Formula  Symmetry  System  Theory  Remark  Result  measured
Be2Ir4GaAl  #166  -  DFT (LDA)  doubtful: it includes the strain energy of another functional's geometry  formation energy -0.60 eV per atom  -
Nb2S5  #25  -  MACE-MPA-0 (machine-learned potential)  -  volume 22.9 Å³ per atom  -
YSc2N3  C2/c  -  DFT (LDA)  -  calculated band gap 0.00 eV  -
Al2Se2ClBr  Pmm2  -  PET-MAD-S 1.6+D3(BJ) (machine-learned potential)  -  volume 22.5 Å³ per atom  -
K9Fe2Sn2  #63  -  DFT-PBE  -  formation energy 0.31 eV per atom  -
Cu2MgSiSe4  #164  -  MACE-MPA-0 (machine-learned potential)  -  formation energy -0.25 eV per atom  -
K2Na3Ag3Se4  #8  +2% biaxial strain parallel to (001), zero out-of-plane strain  DFT-PBE  doubtful  hole mass (harmonic mean over directions) 0.826 m_e  -
In2Sn2O7  #227  -  HSE06@PBE  -  calculated band gap 2.01 eV  -
KCrF3  Pm-3m  -  DFT-PBEsol  -  volume 14.0 Å³ per atom  KCrF3 (I4/mcm): volume = 14.69 Å³/atom (diffraction)
LaCeBr6  #174  +2% [11-20] uniaxial strain, lateral dimensions fixed  PBE+D3(BJ)+U  -  largest spin moment on one atom 0.991 μB  -
2H-AgGaO2  P63/mmc  -  DFT-PBE  -  volume 12.5 Å³ per atom  AgGaO2 (Pna21): volume = 13.59 Å³/atom (293 K, diffraction)
LiTiO3  P4mm  -  DFT (r2SCAN)  -  density of states within about 0.2 eV of the Fermi level 0.483 states/eV per atom  -
BiPSe4  Cmcm  -  PBE0@PBE  -  calculated band gap 1.79 eV  -
CdHgSe2  #156  (11-20)-plane biaxial strain: -3%  DFT-PBEsol  without LO-TO splitting  highest zone-center phonon 190 cm⁻¹  -
VN (vanadium nitride)  #194  -  DFT (LDA)  -  density of states within about 0.2 eV of the Fermi level 0.462 states/eV per atom  -
H2PbMoO6  #148  -  DFT-PBE  -  formation energy -1.03 eV per atom  -
Cd2HgS2Se  #156  (0001)-plane biaxial strain: -0.8%  DFT-PBE  -  lattice constant a 4.243 Å; lattice constant c 21.07 Å; density 5.747 g/cm³; mean distance to the nearest neighbour 2.599 Å; shortest distance from Cd to its first shell of neighbours 2.571 Å; longest distance from Cd to its first shell of neighbours 2.687 Å  -
MnAu  #221  -  DFT-PBEsol  not the ground state  bulk modulus 137 GPa  -
NiAl (nickel monoaluminide)  #129  at the lattice parameters of NiCu  DFT-PBEsol  -  density of states within about 0.2 eV of the Fermi level 0.498 states/eV per atom; mean Fermi velocity 5.333 10⁵ m/s; Drude plasma energy (mean over directions) 6.524 eV; Drude plasma energy (in the basal plane) 6.978 eV; Drude plasma energy (along c) 5.505 eV; resistivity times mean free path, ρλ (mean over directions) 7.118 10⁻¹⁶ Ω m²  -
WMoRuO9  #99  -  TPSS  -  volume 13.8 Å³ per atom  -
ReTcB4  #12  (001)-plane biaxial strain: +1.5%  DFT-PBEsol  -  density of states within about 0.4 eV of the Fermi level 0.226 states/eV per atom; energy relative to the unstrained cell 10.01 meV/atom; mean in-plane stress, positive in tension 11.83 GPa  -
Hf2SnGeO8  #12  -  DFT-PBE  -  volume 11.1 Å³ per atom  -
Fe3Co4Ni2Ga3  #164  -  DFT-PBE  -  magnetic moment 1.18 μB per atom  -
Y2O3  R-3c  at 2 GPa  SevenNet-l3i5 (machine-learned potential)  -  volume 14.7 Å³ per atom  Y2O3 (Ia-3) at ambient pressure: volume = 14.90 Å³/atom (295 K, diffraction)